{"formula": "wurtzite MgTe", "case": "(101̄0) surface plane, 11.9 Å thin film", "xc": "PBE+D3(BJ)", "electron affinity (EA) [eV]": 3.18}
{"formula": "GaS", "sg": "R-3m", "case": "sheet, 2 layers", "xc": "r²SCAN+D3(BJ)", "VBM depth below vacuum [eV]": 6.17, "lab value": "GaS (P63/mmc): ionisation energy = 6.5 eV (ultraviolet photoemission in ultrahigh vacuum)"}
{"formula": "WVS2Se2", "sg": "P-6m2", "xc": "PBE+D3(BJ)", "spin polarization ratio near the Fermi energy [%]": -25.78, "largest atomic spin magnetic moment [μB]": 0.657}
{"formula": "Ge3C", "sg": "P63mc", "case": "(10-10) surface, 15.6 Å film", "xc": "DFT (LDA)", "work function [eV]": 4.89}
{"formula": "rhombohedral Au1 Pd1", "sg": "#166", "case": "point defect In_Pd, sublattice concentration 1/16", "xc": "DFT-PBE", "density of states within about 0.4 eV of the Fermi energy [states/eV per atom]": 0.571}
{"formula": "InGaAl4N6", "sg": "Cm", "case": "neutral Al vacancy (site 4 of 4), 36-atom cell", "xc": "DFT-PBEsol", "net spin magnetic moment per cell [μB]": 3, "largest atomic spin magnetic moment [μB]": 0.445}
{"formula": "monoclinic Mo1 Ni4 Re1", "sg": "#12", "case": "(100) surface plane, 7.6 Å thin film", "xc": "DFT-PBE", "surface energy [J/m2]": 2.47}
{"formula": "PtNiCu2", "sg": "Pmm2", "xc": "MACE-MPA-0 (machine-learned potential)", "lowest optical-branch frequency at the BZ center (negative for an imaginary mode) [cm⁻¹]": 96.46}
{"formula": "trigonal Mo2 N6 Ta3 W1", "sg": "#143", "xc": "rVV10", "remark": "doubtful: it includes the strain energy of another functional's geometry", "formation enthalpy [eV/atom]": -0.72}
{"formula": "monoclinic Cd1 Hg1 S3 Zn1", "sg": "#8", "case": "(010) surface plane, 6.1 Å thin film", "xc": "PBE+D3", "theoretical E_g [eV]": 1.83}
{"formula": "trigonal Ge3 Sn1", "sg": "#156", "case": "neutral point defect Hᵢ, 36-site supercell", "xc": "DFT-r2SCAN", "density of states within about 0.4 eV of the Fermi energy [states/eV per atom]": 0.128}
{"formula": "monoclinic Bi1 Sb3 Te6", "sg": "#8", "case": "neutral point defect V_Te (site 4 of 6), 30-site supercell, all Δμ = 0 relative to the elemental phases", "xc": "PET-OMAD-S+D3(BJ) (machine-learned potential)", "formation energy E_f [eV]": 1.47}
{"formula": "rhombohedral S7 Se1 Sn4", "sg": "#160", "case": "point defect As_S (site 2 of 3), sublattice concentration 1/14", "xc": "PW91", "remark": "doubtful: the moment doesn't fit the electron count, so bands are partly filled on this k-mesh", "net spin magnetic moment per cell [μB]": 0.778, "largest atomic spin magnetic moment [μB]": 0.289}
{"formula": "trigonal C3 Ge1 Si3 Sn1", "sg": "#156", "case": "(112̄0) surface plane, 6.7 Å thin film", "xc": "PBE+D3", "work function [eV]": 4.37}
{"formula": "Cd2SeTe", "sg": "P3m1", "case": "(11-20) surface, 4.5 Å film", "xc": "HSE06@PBE", "theoretical E_g^dir [eV]": 2.863}
{"formula": "orthorhombic Co1 P1 W1", "sg": "#62", "case": "(001) surface plane, 10.0 Å thin film", "xc": "PET-OMat-S (machine-learned potential)", "surface energy [J/m2]": 2.32}
{"formula": "tetragonal As1 Fe1 Na1", "sg": "#129", "case": "(100) surface plane, 5.8 Å thin film", "xc": "DFT-PBEsol", "remark": "doubtful", "surface energy [J/m2]": 1.07}
{"formula": "zinc blende MgSe", "case": "(110) surface plane, 8.4 Å thin film", "xc": "HSE06@PBE", "VBM depth below vacuum [eV]": 6.87}
{"formula": "orthorhombic Cd1 Sb1", "sg": "#61", "xc": "DFT-PBE", "unit cell dimension a [Å]": 6.596, "b lattice parameter [Å]": 8.412, "c [Å]": 8.717, "calculated density [g cm⁻³]": 6.432, "average nearest-neighbour interatomic distance [Å]": 2.854, "minimum distance between any two atoms [Å]": 2.854, "lab value": "a = 6.471, b = 8.253, c = 8.526 Å (quoted from Almin, on the paper's own axes), density = 6.92 g/cm³ (300 K)"}
{"formula": "orthorhombic Ge1 Si1 Ti2", "sg": "#51", "xc": "DFT-PBEsol", "bulk modulus K [GPa]": 117}
{"formula": "Ag3Pb3AuSb", "sg": "Pmm2", "xc": "PET-OMat-S (machine-learned potential)", "volume [Å3/atom]": 25.2}
{"formula": "Pt1 Si2 Ti1", "case": "thin (010)-oriented layer, thickness t ≈ 13 Å (ordered-cell indices), Ni substitution at the outermost Pt sites", "xc": "DFT-PBE", "average nearest-neighbour interatomic distance [Å]": 2.457, "geometric thickness (center to center of the outermost atoms) [Å]": 11.46, "separation between a replacement atom and the closest atom in the rest of the thin film [Å]": 2.326}
{"formula": "orthorhombic Ca1 O4 Zn3", "sg": "#38", "case": "point defect N_O (next to 2 Ca and 2 Zn), N doping level: 25%", "xc": "DFT-r2SCAN", "remark": "doubtful", "largest atomic spin magnetic moment [μB]": 0.589}
{"formula": "trigonal Co1 Cu1 Pt1", "sg": "#156", "case": "(112̄0) surface plane, 6.6 Å thin film", "xc": "DFT-PBEsol", "density of states within about 0.2 eV of the Fermi energy [states/eV per atom]": 1.054, "spin polarization ratio near the Fermi energy [%]": -56.21, "largest atomic spin magnetic moment [μB]": 1.972}